Calculated properties

As measured, Na2WO4 (cubic spinel, Fd-3m) has a highest zone-centre phonon of 925 cm⁻¹ (powder, 300 K, Raman spectroscopy).
Task: estimate the DFT-LDA result for sodium wolframate (Na2WO4) [Cmcm] (remark: without LO-TO splitting).
Answer: ω_max(Γ) 960 cm-1

Q: What does PET-OMat-S (machine-learned potential) give for PdCoSi [P-62m] (remark: without LO-TO splitting)?
A: The ω_max(Γ) is 393 cm-1.

Q: What does GFN1-xTB (tight binding) give for InGaN2 [P-4m2] (remark: without LO-TO splitting)?
A: The ω_max(Γ) is 437 cm-1.

Task: estimate the r2SCAN meta-GGA result for HfMo [Pm-3m] (remark: without LO-TO splitting).
Answer: ω_max(Γ) 179 cm-1

Task: estimate the PET-OMat-S (machine-learned potential) result for GeSn5N8 [R-3m] (remark: without LO-TO splitting).
Answer: ω_max(Γ) 710 cm-1

Q: What does rigid-ion Morse (force field) give for Mg3ZnO4 [P4/mmm] (at 2.5 GPa) (remark: without LO-TO splitting)?
A: The ω_max(Γ) is 678 cm-1.

Task: estimate the rigid-ion Morse (force field) result for Sr2TiSnO6 [I4/m] (-0.8% uniaxial strain along [100]) (remark: doubtful: this method may have relaxed the cell to another structure than the given one; without LO-TO splitting).
Answer: ω_max(Γ) 878 cm-1

Task: estimate the MACE-MPA-0 (machine-learned potential) result for Cu4S3Se [P3m1] (remark: without LO-TO splitting).
Answer: ω_max(Γ) 298 cm-1